r2SCAN+U+rVV10 gives Sn<sub>3</sub>VO<sub>5</sub> (tin vanadium oxide) (P2<sub>1</sub>/c) a calculated density of 5.80 g/cm3 and an energy above the convex hull of competing phases of 40 meV per atom.

r²SCAN gives CoRhIr<sub>2</sub> intermetallic (P4/mmm) a total magnetic moment per atom of 0.5 μB per atom.

r²SCAN predicts that Ga2SiN3 (I-4m2) has a heat of formation of -0.4 eV per atom.

HSE06 predicts that β-silver bismuth selenide has a calculated bandgap energy of 0.7 eV. As measured, AgBiSe2 (P-3m1) has a band gap of 0.6 eV (at an unstated temperature).

r²SCAN predicts that Sr2Ag2O3 (I4/mmm) has a calculated density of 5.71 g/cm3, an energy above the convex hull of competing phases of 258 meV per atom and a cohesive energy of the solid of 4.10 eV per atom.

r²SCAN predicts that MgTi<sub>3</sub>O<sub>6</sub> (magnesium titanium oxide) (R3) has a calculated density of 4.26 g/cm3, an energy above the convex hull of competing phases of 16 meV per atom, a cohesive energy of the solid of 6.47 eV per atom and a total DOS at the Fermi energy of 0.25 per eV per atom.

r²SCAN predicts that V4Co2BeB12 (Immm) has a calculated bandgap energy of 0.0 eV.

r2SCAN+U predicts that CaNi<sub>4</sub>O<sub>6</sub> (calcium nickel oxide) (Cmcm) has an elastic shear modulus of 65 GPa and a Young's modulus (Y) of 172 GPa.